KNaMg₂Sn₄O₁₀F₂ (C2/m) was studied in B3LYP, where its volume per atom equals 16.4 Å³ per atom.
Within DFT-PBEsol, AgSbSe (Pnma) is found to have a volume per atom of 28.5 Å³ per atom.
Co₃RuPd₄Si₄ (I-42m) was studied in hybrid DFT (HSE06), where its volume per atom equals 13.3 Å³ per atom.
Within r2SCAN+rVV10, HfNi₂Si₂ (I4/mmm) is found to have a volume per atom of 13.2 Å³ per atom.
AgCuIn2Se4 (I-42m) was studied in PET-OMat-S (machine-learned potential), where its volume per atom equals 27.1 Å³ per atom.
Ga₄In₂PSb₅ (P3m1) was studied in SG4, where its volume per atom equals 28.9 Å³ per atom.
Mn₂Fe₃ (Fmmm) was studied in MEAM (force field), where its volume per atom equals 12.0 Å³ per atom.
LaScCu2O4 (P-3m1) was studied in DFT-PBEsol, where its volume per atom equals 15.3 Å³ per atom.
Within r2SCAN+D3(BJ), Ca2Ga3Zn (Cm) is found to have a volume per atom of 20.3 Å³ per atom.
Within PET-OMat-S (machine-learned potential), NiAuSn₂ (P-3m1) is found to have a volume per atom of 20.2 Å³ per atom.
In the lab, unstrained Li2O (Fm-3m) shows a volume of 8.26 Å³/atom (diffraction). Li₂O (Pnma) (-1.2% biaxial strain in the (001) plane) was studied in DFT (r2SCAN), where its volume per atom equals 7.4 Å³ per atom.
CdFeSn (P4/nmm) was studied in rVV10, where its volume per atom equals 20.5 Å³ per atom.
Within DFT (r2SCAN), La₂STeH₂ (P-3m1) is found to have a volume per atom of 20.5 Å³ per atom.
Within DFT-PBEsol, CaPdCoP₂ (F222) is found to have a volume per atom of 14.9 Å³ per atom.
LiMgGaO3 (Imm2) was studied in MACE-MPA-0+D3(BJ) (machine-learned potential), where its volume per atom equals 8.9 Å³ per atom.
Within SevenNet-l3i5+D3(BJ) (machine-learned potential), InSbS₄ (P2/m) is found to have a volume per atom of 21.7 Å³ per atom.